MACE-MPA-0 (machine-learned potential) run on B2 RhTi finished: V/N = 15.0 Å^3/atom; vs experiment: RhTi (P4/mmm): volume = 14.60 Å³/atom (diffraction)
GGA-PBEsol run on ilmenite-type ZnSnO3 (space group R-3), +0.5% biaxial strain in the (0001) plane finished: V/N = 11.5 Å^3/atom
PET-OMat-S (machine-learned potential) run on Na2CoSnO4 (space group C2/m), -1% biaxial strain in the (001) plane finished: V/N = 11.7 Å^3/atom
SevenNet-0 (machine-learned potential) run on CuCo4 (space group Cm, no. 8), uniaxial [100] strain of -1% finished: V/N = 11.1 Å^3/atom